Calculated properties

Q: What does r2SCAN give for a (111)-oriented surface of CeTh3O8 (space group Pm-3m)?
A: The specific surface energy is 0.9 J m⁻².

Q: What does r²SCAN+rVV10 give for Tl2HoInS4 (space group R-3m) (remark: 4f moments left out)?
A: The magnetic moment is 0.0 μB/atom.

Q: What does r2SCAN give for ordered Ge0.5Si0.5O2 (space group C222_1)?
A: The magnetic moment is 0.0 μB/atom.

Task: estimate the the RPA on parting layers (on PBEsol's orbitals, with vdW-DF-cx's spacing and relaxation) result for Ga(TeO3)(OH) (space group P21/m).
Answer: RPA exfoliation energy 37.6 meV Å⁻²

Q: What does r2SCAN give for HgZn34PtTe36 (space group Pmm2) (remark: the magnetic order is undecided)?
A: The magnetic moment is 0.0 μB/atom.

Task: estimate the r2SCAN result for Ta8N13 (space group C2/m).
Answer: bulk elastic modulus 263 GPa

Q: What does r²SCAN+U give for Mg3CoO4 (space group I-43m)?
A: The shear modulus μ is 118 GPa and the elastic modulus (E) is 289 GPa.

Task: estimate the r²SCAN, against HSE06's band edges result for the O vacancy in Li2ZrO3 (lithium metazirconate) (space group Fddd).
Answer: oxygen-vacancy donor ionization energy (E_C − E_D) 0.93 eV, acceptor level above the VBM 5.41 eV and ionisation energy of the defect's deepest level with respect to the closer band edge 1.70 eV

Q: What does DD-RSH-CAM with spin-orbit coupling give for LiSrCdInSe4 (space group I-4)?
A: The calculated difference between the lowest direct and fundamental band gaps (E_dir − E_g) in DD-RSH-CAM is 0.16 eV.

Task: estimate the band alignment in G0W0 (on r²SCAN's bands) result for the (001) surface of LiPtAsS2 (space group P21) (against: InP) (remark: about 0.5 eV less on a face of like energy).
Answer: minimum carrier injection barrier from InP in G0W0 0.42 eV

Experiment gives Bi4O7 (P-1) a volume of 15.47 Å³/atom (diffraction).
Q: What does HSE06 give for Bi4O7 (space group P-1)?
A: The V/N is 16 Å^3/atom.

Q: What does r2SCAN give for SrScGaSiO6 (space group P2_1/c)?
A: The V/N is 13 Å^3/atom.

Task: estimate the r²SCAN+rVV10 result for Ti12GeW2O32 (space group C2).
Answer: calculated density 4.72 g cm⁻³, energy relative to competing phases 37 meV/atom and atomisation energy per atom 6.71 eV atom⁻¹

Q: What does r2SCAN give for TiCo5 (space group P4/mmm)?
A: The E_f is -0.1 eV atom⁻¹.

Q: What does r2SCAN give for the neutral O vacancy in majindeite (Mg2Mo3O8) (O-rich)?
A: The E_form is 4.7 eV.

Q: What does r2SCAN give for a neutral Sc vacancy in ScAl (space group I-4)?
A: The change in net magnetic moment per vacancy is -2.54 μ_B.

Task: estimate the r2SCAN result for the (11-21) surface of BaZnSiO4 (space group P63) (remark: perhaps lowered by a distortion).
Answer: specific surface energy 1.1 J m⁻²

Q: What does r2SCAN give for LiPd2Ga (space group P4/mmm)?
A: The magnetic moment is 0.0 μB/atom.

Task: estimate the the study of doping limits (r²SCAN, against HSE06's band edges) result for ordered Sn0.1Si0.9 (space group I-4).
Answer: E_F − E_V at the p-type doping limit -1.29 eV and n-type Fermi-level pinning position below the conduction band edge -1.04 eV

Task: estimate the r2SCAN result for Ba2LuZrHO5 (space group I4mm).
Answer: V/N 16 Å^3/atom

Q: What does r2SCAN give for TlGa5(OH)6F12 (space group P-1)?
A: The E_f is -2.1 eV atom⁻¹.

Q: What does r2SCAN give for a (201)-oriented surface of NiGe2 (nickel digermanide) (space group Cmce) (no spin)?
A: The workfunction is 4.6 eV.

Q: What does r²SCAN+rVV10 give for Cs3Bi2Cu3O6 (space group R-3m)?
A: The V/N is 22 Å^3/atom.

Q: What does r2SCAN give for a (201)-oriented surface of Ca4La6IrPd39Al10 (space group Pmm2)?
A: The specific surface energy is 1.5 J m⁻².

Q: What does r2SCAN give for a (311)-oriented surface of YNiTl (space group Pmma) (no spin)?
A: The specific surface energy is 1.1 J m⁻².

Q: What does r²SCAN+rVV10 give for RbDyS2 (space group R-3m) (remark: 4f moments left out)?
A: The magnetic moment is 0.0 μB/atom.

Q: What does r2SCAN give for a (114)-oriented surface of Na2Ir2O7 (space group I4_1md)?
A: The specific surface energy is 0.9 J m⁻².

Q: What does G0W0@r²SCAN give for BaBPO5 (space group P3221)?
A: The calculated E_g (G0W0) is 9.01 eV.

Task: estimate the r2SCAN result for CuZnAlS3 (space group C2221).
Answer: bulk elastic modulus 83 GPa

Q: What does r2SCAN give for double perovskite Ba2ScTaO6?
A: The E_f is -3.5 eV atom⁻¹.

Task: estimate the r²SCAN+rVV10 result for HoGeTe3 (space group R-3) (remark: 4f moments left out).
Answer: magnetic moment 0.0 μB/atom

Task: estimate the r2SCAN result for WMo2GaSi5 (space group C2).
Answer: energy relative to competing phases 36 meV/atom and density of states at the Fermi energy 0.26 per eV per atom